| Crystal | Space group | Case | Method | Remark | Result | measured |
|---|---|---|---|---|---|---|
| Ba2CuZnGa2 | P-6m2 | - | r2SCAN | doubtful | Drude plasma energy (along c) 1.686 eV; resistivity times mean free path, ρλ (along c) 45.31 10⁻¹⁶ Ω m² | - |
| Ge3C | R3m | - | r2SCAN | doubtful | Drude plasma energy (along c) 0.950 eV | - |
| SrAl2 | P4/nmm | - | PBEsol | doubtful: two programs disagree under PBEsol | Drude plasma energy (along c) 1.318 eV; resistivity times mean free path, ρλ (along c) 76.23 10⁻¹⁶ Ω m² | - |
| RuGa2 | P4/mmm | - | PBEsol | - | Drude plasma energy (along c) 5.897 eV; resistivity times mean free path, ρλ (mean over directions) 9.990 10⁻¹⁶ Ω m²; resistivity times mean free path, ρλ (in the basal plane) 9.382 10⁻¹⁶ Ω m²; resistivity times mean free path, ρλ (along c) 11.48 10⁻¹⁶ Ω m²; Poisson's ratio (Hill average) 0.287; longitudinal speed of sound in a polycrystal 5.491 km/s | - |
| BaMgAu2Si2 | P-3m1 | - | r2SCAN | doubtful | Drude plasma energy (along c) 3.784 eV; resistivity times mean free path, ρλ (along c) 19.46 10⁻¹⁶ Ω m² | - |
| ScTiRh | P4/nmm | on the lattice of ScTiCu | r2SCAN | doubtful: two programs disagree under PBEsol | Drude plasma energy (along c) 2.898 eV; resistivity times mean free path, ρλ (along c) 14.27 10⁻¹⁶ Ω m² | - |
| CaLaIr | I4mm | lattice parameters set to CaLaNi values | PBEsol | doubtful: two programs disagree under PBEsol | Drude plasma energy (along c) 1.288 eV; resistivity times mean free path, ρλ (along c) 76.70 10⁻¹⁶ Ω m² | - |
| TaZn3 | P-6m2 | - | r2SCAN | doubtful | Drude plasma energy (along c) 3.614 eV; resistivity times mean free path, ρλ (along c) 25.10 10⁻¹⁶ Ω m² | - |
| Sr2ZnAl | R3m | - | PBEsol | doubtful | Drude plasma energy (along c) 3.604 eV | - |
| SrSc3Zn2 | P4/mmm | - | r2SCAN | doubtful | Drude plasma energy (along c) 2.882 eV | - |
| W4Rh | R-3m | lattice parameters set to Nb4Rh values | PBEsol | doubtful | Drude plasma energy (along c) 5.373 eV | - |
| ordered Ba0.5Ca0.5ZnGe | P-3m1 | - | r2SCAN | doubtful | Drude plasma energy (along c) 0.863 eV; resistivity times mean free path, ρλ (along c) 201.6 10⁻¹⁶ Ω m² | - |
| ordered Ba0.75Ca0.25 | P4/mmm | - | r2SCAN | - | Drude plasma energy (along c) 1.897 eV; resistivity times mean free path, ρλ (in the basal plane) 32.80 10⁻¹⁶ Ω m²; resistivity times mean free path, ρλ (along c) 34.42 10⁻¹⁶ Ω m² | - |
| La2TeS | R-3m | - | r2SCAN | doubtful | Drude plasma energy (along c) 1.150 eV; resistivity times mean free path, ρλ (along c) 136.5 10⁻¹⁶ Ω m² | - |
| In2GaTe3 | P-3m1 | under biaxial strain of +2% in the (0001) plane, other dimensions fixed | r2SCAN | doubtful | Drude plasma energy (along c) 4.732 eV; energy relative to the unstrained cell 6.861 meV/atom | - |
| HfPdNi2Ge2 | P4mm | under biaxial strain of +3% in the (001) plane, other dimensions fixed | r2SCAN | doubtful | Drude plasma energy (along c) 2.719 eV | - |
| TiP | R3m | - | PBEsol | doubtful | Drude plasma energy (along c) 1.578 eV; resistivity times mean free path, ρλ (along c) 56.67 10⁻¹⁶ Ω m² | - |
| CoCu2In | P4/mmm | lattice parameters set to PdCu2In values | r2SCAN | - | Drude plasma energy (along c) 6.288 eV; resistivity times mean free path, ρλ (mean over directions) 11.21 10⁻¹⁶ Ω m²; resistivity times mean free path, ρλ (in the basal plane) 11.08 10⁻¹⁶ Ω m²; resistivity times mean free path, ρλ (along c) 11.48 10⁻¹⁶ Ω m² | - |
| SrAuAl3 | I4mm | - | r2SCAN | doubtful | Drude plasma energy (along c) 5.352 eV | - |
| NbAg2Cu | P4/mmm | lattice parameters set to NbRu2Cu values | r2SCAN | - | Drude plasma energy (along c) 4.845 eV; resistivity times mean free path, ρλ (mean over directions) 9.949 10⁻¹⁶ Ω m²; resistivity times mean free path, ρλ (in the basal plane) 10.60 10⁻¹⁶ Ω m²; resistivity times mean free path, ρλ (along c) 8.868 10⁻¹⁶ Ω m² | - |
| MoGe | P4/nmm | - | r2SCAN | doubtful | Drude plasma energy (along c) 2.960 eV | - |
| Ca2YZn3 | P4/mmm | - | PBEsol | doubtful | Drude plasma energy (along c) 4.080 eV | - |
| delafossite PdCoO2 | R-3m | at 5 GPa | PBEsol | doubtful: two programs disagree under PBEsol | Drude plasma energy (along c) 0.302 eV; resistivity times mean free path, ρλ (along c) 2662 10⁻¹⁶ Ω m² | PdCoO2 (R-3m) at ambient pressure: plasma energy 0.285 eV (single crystal, along c, 295 K, polarized reflectance) |
| LuAgSn | P63mc | - | PBEsol | doubtful | Drude plasma energy (along c) 1.672 eV | - |
| WPtAu | I4mm | - | r2SCAN | doubtful | Drude plasma energy (along c) 4.982 eV | - |
| MgYSiGe2 | P3m1 | - | PBEsol | doubtful | Drude plasma energy (along c) 1.233 eV; resistivity times mean free path, ρλ (along c) 204.8 10⁻¹⁶ Ω m² | - |
| AgSn3 | P4/mmm | - | PBEsol | doubtful | Drude plasma energy (along c) 8.403 eV; resistivity times mean free path, ρλ (along c) 8.352 10⁻¹⁶ Ω m²; transverse speed of sound in a polycrystal 0.963 km/s; elastic Debye temperature 113.4 K | - |
| TaTiMoRh | P4mm | - | PBEsol | doubtful | Drude plasma energy (along c) 2.618 eV | - |
| NbW2Pt3 | P4/mmm | - | PBEsol | doubtful | Drude plasma energy (along c) 5.168 eV; resistivity times mean free path, ρλ (along c) 11.54 10⁻¹⁶ Ω m² | - |
| BaSrZn2Ge2 | P-3m1 | - | PBEsol | doubtful | Drude plasma energy (along c) 1.029 eV; resistivity times mean free path, ρλ (along c) 147.2 10⁻¹⁶ Ω m² | - |
| Ta2CoAl3 | R-3m | - | r2SCAN | doubtful | Drude plasma energy (along c) 3.567 eV | - |
| La2InCuSi2 | P-6m2 | - | r2SCAN | doubtful | Drude plasma energy (along c) 1.059 eV | - |